Calculated properties

Q: What does r²SCAN+D4 give for In<sub>7</sub>AlP<sub>2</sub>As<sub>6</sub> in Pm (pressurized to 6 GPa)?
A: The computed band gap is 0.87 eV.

Task: estimate the GFN1-xTB (tight binding) result for diamond-cubic Ge in Fd-3m.
Answer: bulk modulus K 69 GPa
When it is measured, the bulk modulus is 77 GPa (experimental reference value).

Q: What does MACE-MPA-0 (machine-learned potential) give for Hf5CN4 in I4/m?
A: The polycrystalline shear modulus in the Voigt-Reuss-Hill approximation is 163.2 GPa, the modulus of elasticity (Hill average) is 412.8 GPa, the elastic modulus C<sub>11</sub> is 523.7 GPa, the elastic modulus C<sub>12</sub> is 175.1 GPa, the elastic modulus C<sub>13</sub> is 167.7 GPa and the elastic modulus C<sub>33</sub> is 564.9 GPa.

Task: estimate the PBEsol result for HfTaCN in P4/mmm.
Answer: E<sub>form</sub> -1.28 eV/atom

Task: estimate the PBE result for MgHg<sub>2</sub>ZnSe<sub>4</sub> in I-42m.
Answer: reciprocal of the direction-averaged inverse hole effective mass 0.128 mₑ

Task: estimate the HSE06 result for NaCl-type neodymium monotelluride.
Answer: total magnetic moment per atom 1.68 Bohr magnetons per atom

Task: estimate the PBEsol result for Ca<sub>2</sub>ZnN<sub>2</sub> in I4/mmm (biaxial ε<sub>∥</sub> = +1.6%, (001) plane).
Answer: minimum optical phonon frequency ω<sub>min</sub> at the Γ point (imaginary modes negative) 152.8 cm⁻¹

Task: estimate the PBE+U result for Mn4PdO5 in P2/m.
Answer: total magnetic moment per atom 0.00 Bohr magnetons per atom

Q: What does SevenNet-l3i5 (machine-learned potential) give for LiCu<sub>3</sub>O<sub>2</sub> in R-3m?
A: The V/N is 13.0 A^3/atom.

Task: estimate the PBE result for an isolated sheet of CaSnO<sub>2</sub> (strained -0.8% along both in-plane axes).
Answer: electron affinity χ 1.94 eV

Q: What does PBE give for LuTaO<sub>4</sub> (lutetium orthotantalate) in Pc?
A: The reciprocal of the direction-averaged inverse hole effective mass is 2.634 mₑ.

Task: estimate the r²SCAN result for AgGaSeS in I2<sub>1</sub>2<sub>1</sub>2<sub>1</sub> (biaxial ε<sub>∥</sub> = -2%, (001) plane).
Answer: computed minimum direct energy gap 1.225 eV
Experiment gives AgGaSeS (alloy, I-42d) a band gap of 2.33 eV (nanostructure, UV-vis absorption edge extrapolation).

Task: estimate the SevenNet-l3i5 (machine-learned potential) result for BaPbZr<sub>2</sub>O<sub>6</sub> in Cm (biaxial ε<sub>∥</sub> = -1.5%, (100) plane).
Answer: V/N 15.1 A^3/atom

Q: What does PBE give for BaCo<sub>2</sub>As<sub>4</sub> in Fddd?
A: The E<sub>form</sub> is -0.44 eV/atom.

Task: estimate the PBEsol result for ordered Sn<sub>0.2</sub>Si<sub>0.8</sub>C in Imm2.
Answer: minimum optical phonon frequency ω<sub>min</sub> at the Γ point (imaginary modes negative) 150.6 cm⁻¹

Task: estimate the r²SCAN result for GaAlNP in R3m (pressurized to 10 GPa).
Answer: volumetric change -6.839 %

Q: What does PBE give for MoSi in P2<sub>1</sub>3 (biaxial ε<sub>∥</sub> = -1.2%, (110) plane)?
A: The average DOS within approximately ±0.2 eV of the Fermi level is 0.675 states/eV per atom, the strain energy E<sub>s</sub> is 5.891 meV/atom and the mean biaxial stress (tension positive) is -5.260 GPa.

Q: What does SevenNet-l3i5 (machine-learned potential) give for InAl<sub>5</sub>N<sub>2</sub>As<sub>4</sub> in Pmm2 (remark: doubtful: it relaxed to a cell whose proportions differ from the given one's by over 8%)?
A: The Debye temperature from elastic wave velocities is 323.6 K.

Q: What does PBEsol give for Mg<sub>3</sub>CdZn<sub>2</sub>O<sub>6</sub> in Cm (+2.4% equibiaxial strain in (001), other strain components zero)?
A: The average nearest-neighbour interatomic distance is 2.015 Å, the minimum first-shell coordination distance d<sub>min</sub> of Mg is 1.970 Å and the maximum first-shell Mg–neighbour separation r<sub>max</sub> is 2.045 Å.

Q: What does WC give for KNbO<sub>3</sub> (potassium metaniobate) in P4mm (-0.75% uniaxial deformation along [110])?
A: The average electron effective mass is 0.38 mₑ.

Task: estimate the PBEsol result for Zn<sub>3</sub>SeTe<sub>2</sub> in I-4m2.
Answer: ρ 5.633 g/cm^3, average nearest-neighbour interatomic distance 2.548 Å, unit cell dimension a 4.208 Å, length of lattice vector c 17.66 Å and mean Zn-site bond distance (CN = 4) 2.569 Å

Task: estimate the PBE result for YGa<sub>2</sub>N<sub>3</sub> in Cm.
Answer: V/N 14.0 A^3/atom

Task: estimate the MEAM (force field) result for Pt<sub>3</sub>Fe in Cmmm (biaxial ε<sub>∥</sub> = +4.5%, (001) plane).
Answer: V/N 14.9 A^3/atom
Experiment gives unstrained Pt3Fe (Pm-3m) a volume of 14.42 Å³/atom (diffraction).

Q: What does HSE06@PBE give for HfSnO<sub>4</sub> in R-3m (pressurized to 20 GPa)?
A: The computed band gap is 4.66 eV.